| formula | space group | system | expt. | functional | remark | result |
|---|---|---|---|---|---|---|
| fluorite-type lutetium dihydride | Fm-3m, no. 225 | [001]–[110] shear strain: +1.5% | - | AM05 | - | electronic density of states near the Fermi level (within about 0.2 eV) 0.191 states/eV per atom; mean carrier speed at the Fermi energy 7.237 10⁵ m/s; energy difference ΔE with respect to the unstrained lattice 0.547 meV/atom; shear stress 1.173 GPa |
| ordered TiPdZnIn0.5Al0.5 | P-4m2, no. 115 | - | - | HSE06 | - | electronic density of states near the Fermi level (within about 0.2 eV) 0.362 states/eV per atom |
| W2Pt | I4/mcm, no. 140 | - | - | WC | - | electronic density of states near the Fermi level (within about 0.2 eV) 0.634 states/eV per atom |
| FeIn | P4/mmm, no. 123 | - | - | LDA | - | electronic density of states near the Fermi level (within about 0.2 eV) 1.423 states/eV per atom; mean carrier speed at the Fermi energy 2.811 10⁵ m/s; spin polarization ratio near the Fermi energy -63.27 %; largest atomic spin magnetic moment 1.891 μ_B |
| Heusler Co2FeSn | Fm-3m, no. 225 | - | - | LDA | - | electronic density of states near the Fermi level (within about 0.2 eV) 1.621 states/eV per atom; mean carrier speed at the Fermi energy 1.703 10⁵ m/s; spin polarization ratio near the Fermi energy -74.31 %; largest atomic spin magnetic moment 2.629 μ_B |
| MgPtPd2 | P4/mmm, no. 123 | - | - | PBEsol | - | electronic density of states near the Fermi level (within about 0.2 eV) 0.998 states/eV per atom; mean carrier speed at the Fermi energy 3.729 10⁵ m/s |
| cadmium silicon diarsenide | P-4m2, no. 115 | - | - | r2SCAN | - | electronic density of states near the Fermi level (within about 0.2 eV) 0.057 states/eV per atom; polycrystalline shear modulus in the Voigt-Reuss-Hill approximation 30.49 GPa; E_Hill 79.41 GPa; c11 117.4 GPa; c12 26.74 GPa; c13 50.88 GPa |
| InB3P4 | Cm, no. 8 | - | - | r2SCAN | - | electronic density of states near the Fermi level (within about 0.2 eV) 0.033 states/eV per atom |
| ScIrGa2 | Cmcm, no. 63 | +1.5% uniaxial deformation along [010] | - | vdW-DF2 | - | electronic density of states near the Fermi level (within about 0.2 eV) 0.702 states/eV per atom; energy difference ΔE with respect to the unstrained lattice 1.102 meV/atom; uniaxial normal stress (compression negative) 1.124 GPa |
| Heusler HfPd2Sn | Fm-3m, no. 225 | - | - | TPSS | - | electronic density of states near the Fermi level (within about 0.2 eV) 0.398 states/eV per atom; mean carrier speed at the Fermi energy 5.372 10⁵ m/s |
| BaRh2GaAs | I4mm, no. 107 | biaxial ε∥ = -0.5%, (100) plane | - | PBEsol | - | electronic density of states near the Fermi level (within about 0.2 eV) 0.305 states/eV per atom; energy difference ΔE with respect to the unstrained lattice 0.389 meV/atom; mean in-plane stress (negative in compression) -0.611 GPa |
| MoCr2Al | Fm-3m, no. 225 | - | - | AM05 | - | electronic density of states near the Fermi level (within about 0.2 eV) 0.547 states/eV per atom; mean carrier speed at the Fermi energy 2.105 10⁵ m/s; spin polarization ratio near the Fermi energy -6.19 %; largest atomic spin magnetic moment 1.589 μ_B |
| BaRhSi3 | I4mm | - | - | PBEsol | - | electronic density of states near the Fermi level (within about 0.2 eV) 0.367 states/eV per atom; polycrystalline shear modulus in the Voigt-Reuss-Hill approximation 54.15 GPa; E_Hill 138.0 GPa; c11 162.2 GPa; c12 68.32 GPa; c13 72.15 GPa |
| ScAu4Sn | P6/mmm | - | - | HSEsol | doubtful: the k-mesh, or the interpolation on it, may be too coarse | electronic density of states near the Fermi level (within about 0.2 eV) 0.347 states/eV per atom |
| Ti3Mo2Pt | P4/mmm | - | - | r2SCAN | - | electronic density of states near the Fermi level (within about 0.2 eV) 0.964 states/eV per atom |
| CrTiCN | R3m, no. 160 | pressure: 7.5 GPa | - | optB88-vdW | - | electronic density of states near the Fermi level (within about 0.2 eV) 0.712 states/eV per atom; mean carrier speed at the Fermi energy 2.498 10⁵ m/s; spin polarization ratio near the Fermi energy 43.47 %; largest atomic spin magnetic moment 1.795 μ_B |
| vanadium(IV) oxide | P6_3mc, no. 186 | - | - | PBEsol | - | electronic density of states near the Fermi level (within about 0.2 eV) 0.640 states/eV per atom; spin polarization ratio near the Fermi energy 99.99 %; largest atomic spin magnetic moment 1.130 μ_B |
| WV3C4 | Pmm2, no. 25 | - | - | r2SCAN | - | electronic density of states near the Fermi level (within about 0.2 eV) 0.862 states/eV per atom |
| Ta3Rh5 | Amm2, no. 38 | - | - | HSE12 | doubtful: the average over energy may be far from the value at the Fermi level itself, and can even change the other way | electronic density of states near the Fermi level (within about 0.2 eV) 0.467 states/eV per atom |
| RhGe2 | I4/mcm, no. 140 | - | - | LDA | - | electronic density of states near the Fermi level (within about 0.2 eV) 0.403 states/eV per atom |
| CoGa2 | P4/mmm | -2% biaxial strain in the (110) plane | - | PBEsol | - | electronic density of states near the Fermi level (within about 0.2 eV) 0.531 states/eV per atom; mean carrier speed at the Fermi energy 5.390 10⁵ m/s; polarization-averaged intraband plasma energy 5.911 eV; direction-averaged resistivity scaling figure of merit (ρ0λ) 9.058 10⁻¹⁶ Ω m²; energy difference ΔE with respect to the unstrained lattice 8.799 meV/atom; mean in-plane stress (negative in compression) -5.012 GPa |
| MgYLu2O | P4/mmm, no. 123 | lattice fixed to that of MgYSc2O | - | MS-PBEl | - | electronic density of states near the Fermi level (within about 0.2 eV) 0.521 states/eV per atom |
| CuMnAs | P4/nmm, no. 129 | (001)-plane biaxial strain: -3%, cell clamped out of plane | CuMnAs (tetragonal Cu2Sb type, P4/nmm): ordered moment 3.6 μB (film, for Mn, 300 K, neutron diffraction) | MS-B86bl | not the ground state | electronic density of states near the Fermi level (within about 0.2 eV) 0.525 states/eV per atom; spin polarization ratio near the Fermi energy -8.21 %; largest atomic spin magnetic moment 2.941 μ_B |
| SrMgAgSn2 | I-4m2, no. 119 | +3% uniaxial deformation along [001] | - | OFR2 | - | electronic density of states near the Fermi level (within about 0.2 eV) 0.221 states/eV per atom; energy difference ΔE with respect to the unstrained lattice 5.822 meV/atom; uniaxial normal stress (compression negative) 2.399 GPa |